Computed values

According to PBEsol, hcp Rh [P63/mmc] (+2.4% uniaxial strain along [11-20]) has a computed band-gap energy of 0.00 eV. Experiment gives unstrained Rh (Fm-3m) a band gap of 0 eV (a metal, no gap).
According to HSE06@PBE, monoclinic Mg₂ZnO₃ [C2/m] (-1% (010) biaxial strain) has a computed band-gap energy of 4.74 eV.
According to HSE06, tetragonal Ba₂SrHf₃O₉ [P4/mmm] has a computed band-gap energy of 5.16 eV.
At the revPBE level, cubic NaO₃Cl [P2₁3] shows a computed band-gap energy of 5.70 eV.
At the revPBE level, bcc copper shows a computed band-gap energy of 0.00 eV. As measured, Cu (phase not stated) has a band gap of 0 eV (a metal, no gap).
According to B3PW91, monoclinic SnSSe [P2₁/m] (-0.8% (100) biaxial strain) has a computed band-gap energy of 1.67 eV. When SnSSe (alloy, P-3m1) is measured, the band gap is 1.59 eV (nanostructure, diffuse reflectance).
According to revPBE+D3, orthorhombic ordered Mg₀.₅Zn₀.₅O [Pmn2₁] has a computed band-gap energy of 2.00 eV. Experiment gives Mg0.5Zn0.5O (alloy) a band gap of 4.5 eV (film, metastable solid solution).
According to rev-vdW-DF2, h-boron nitride (under uniaxial strain of -1.2% in the [11-20] direction) has a computed band-gap energy of 3.52 eV. In the lab, unstrained BN (hexagonal, P63/mmc) shows a band gap of 6.4 eV (approximate).